DFT results

Crystal & Space group & Case & Theory & Remark & Bulk modulus [GPa] & experimental value \\
\hline
9R-barium metasilicate & - & - & SevenNet-0 (machine-learned potential) & - & 124 & - \\
SrIrPd & Imma & - & SevenNet-0 (machine-learned potential) & - & 113 & - \\
Zr3Pt2NiSi3 & P3m1 & on the lattice of Ti3Pt2NiSi3 & PET-OMat-S (machine-learned potential) & - & 240 & - \\
orthorhombic Ba4 S1 Se4 Sr1 & Immm & - & PET-OMat-S (machine-learned potential) & - & 37 & - \\
GdMnRuGe2 & I-4m2 & - & MACE-MPA-0 (machine-learned potential) & not the ground state & 127 & - \\
orthorhombic Cd1 Hg1 Mg1 Te3 & C2221 & - & GGA-PBEsol & - & 40 & - \\
tetragonal Ga1 Ni6 Zr1 & P4/mmm & - & MACE-MPA-0 (machine-learned potential) & - & 177 & - \\
TiMnAu6 & C2/m & - & PET-OMat-S (machine-learned potential) & - & 130 & - \\
tetragonal B1 Ga1 P2 & P-4m2 & - & optB88-vdW & - & 104 & - \\
orthorhombic In1 N2 Sc1 & Pmc21 & lattice parameters set to InGaN2 values & r²SCAN & - & 225 & - \\
monoclinic Cd3 Se2 Te2 Zn1 & Cm & P1 ordered phase, 50% dissimilar pairs & Stillinger-Weber (force field) & - & 52 & - \\
hexagonal scandium oxide (Sc2O3) & P63/mmc & - & LC-ωPBE & - & 183 & Sc2O3 (Ia-3): bulk modulus 189 GPa (powder, equation of state) \\